Calculated properties

rhombohedral V3Cr2 [R-3m] | LAK | DOS within ~0.2 eV of EF: 0.886 states/eV per atom
tetragonal Cs4RbAuO2S [P4/mmm] | rSCAN | conduction-band effective mass: 0.89 m_e
orthorhombic MnCo2B4 [Immm], ↑↑↓↓ spin order | HISS | calculated E_gap: 0.00 eV
orthorhombic CaHF [Pmmn] | evGW0@PBEsol | calculated lowest direct band-gap energy E_dir: 5.477 eV | optical transition energy (median): 12.53 eV
monoclinic Ag3POS3 [Cm] | mBEEF | conduction-band effective mass: 0.30 m_e
orthorhombic Sc2Fe4SiGeC2 [Amm2] | r2SCAN+rVV10 | volume: 12.2 Å³ per atom
Ti8AgAuAl6 [I4/mmm] | MACE-MPA-0 (machine-learned potential) | compression modulus: 132 GPa
rhombohedral PbMgSSe [R-3m] | DFT-r2SCAN | heat of formation: -1.06 eV per atom
monoclinic C10H8BrAs3O2 [P2_1/m] | TASK | hole eff. mass (directional harmonic avg.): 1.558 m_e
ThSi2-type YSi2, biaxially strained by +1% in the (110) plane | DFT-r2SCAN | length of lattice vector a: 3.984 Å | cell length c: 14.70 Å | ρ_calc: 4.132 g cm⁻³ | mean nearest-neighbour (NN) spacing: 2.586 Å | minimum distance from Si to its nearest neighbors: 2.357 Å | longest Si bond length in the first coordination shell: 2.414 Å [measured: unstrained YSi2 (alpha-ThSi2 type, I41/amd): a = 4.04, c = 13.42 Å; unstrained YSi2 (tetragonal, I41/amd): density 4.39 g/cm³ (theoretical density)]
rhombohedral HfTiSnS6 [R-3] | r2SCAN+D3(BJ) | volume: 21.7 Å³ per atom
rhombohedral MgSc2Te4 [R-3m] | HSE06+D3(BJ) | calculated lowest direct band-gap energy E_dir: 2.311 eV
monoclinic Mg4WTe3O16 [C2], -3% equibiaxial strain in (001), other strain components zero | RS-DDH | calculated E_gap: 5.30 eV
rhombohedral ScSiO [R-3m] | DFT-HSE06 | conduction-band effective mass: 0.81 m_e
rhombohedral Ga5Al2P3Sb4 [R3m], biaxially strained by +1% in the (0001) plane | vdW-DF2 | strain energy: 1.699 meV per atom | ⟨σ∥⟩ (tension positive): 0.980 GPa
cubic Cr2Ru [Fd-3m] | DFT (LDA) (remark: doubtful: it includes the strain energy of another functional's geometry) | heat of formation: 0.05 eV per atom
cubic Co7In [Fm-3m] | N12-SX | total magnetic moment per atom: 1.30 μ_B/atom
tetragonal LiNa2VSe4 [I-42m] | rSCAN | conduction-band effective mass: 1.21 m_e
TiNiAl4 [P2/c] | DFT-HSE06 | DOS within ~0.4 eV of EF: 0.450 states/eV per atom
Nb3VS8 [P-6m2] | PBEsol+DMFT | calculated E_gap: 0.00 eV
Pt4NiCu5 [P4/mmm], -1% biaxial strain in the (001) plane | DFT (LDA) | total magnetic moment per atom: 0.04 μ_B/atom
monoclinic C5H11NO2 [P2_1/c], at a pressure of 4 GPa | r2SCAN+D3(BJ) (remark: doubtful: two programs disagree under rVV10) | conduction-band effective mass: 3.95 m_e
orthorhombic MnCu3Te2Se2 [Cmm2] | DFT-r2SCAN | polycrystalline P-wave velocity: 2.719 km/s | polycrystalline shear wave velocity: 1.606 km/s | Debye temperature from elastic constants: 185.6 K
tetragonal ZnCoSe2 [P-4m2] | r2SCAN+rVV10 | total magnetic moment per atom: 0.00 μ_B/atom
zircon ScVO4, biaxially strained by +1.5% in the (110) plane | DFT-HSE06 | length of lattice vector a: 6.781 Å | cell length c: 6.202 Å | ρ_calc: 3.726 g cm⁻³ | mean nearest-neighbour (NN) spacing: 1.772 Å | minimum distance from O to its nearest neighbors: 1.699 Å | longest O bond length in the first coordination shell: 1.699 Å [measured: unstrained ScVO4 (I41/amd): a = 6.78, c = 6.135 Å (powder), density 3.6 g/cm³]
hexagonal CoPd5 [P-62m], parallel spin alignment | DFT-PBEsol | volume: 14.1 Å³ per atom
AlB2-type ZrB2, -2% axial strain in the [0001] direction | DFT (LDA) | volume: 9.7 Å³ per atom [measured: unstrained ZrB2 (P6/mmm): volume 10.18 Å³/atom (diffraction)]
Ca3WO6 [Fm-3m], at 3 GPa | B3LYP | calculated lowest direct band-gap energy E_dir: 4.638 eV
trigonal Ba2SnTe3 [P-3m1] | DFT-HSE06 | calculated E_gap: 1.92 eV
hexagonal ReTe2 [P6_3/mmc] | vdW-DF-cx | volume: 25.8 Å³ per atom
CoNi7Si2Ge2 [Pm] | DFT-PBEsol | volume: 11.0 Å³ per atom
tetragonal Pb2SeS [P-4m2] | DFT-r2SCAN (remark: doubtful) | hole eff. mass (directional harmonic avg.): 0.589 m_e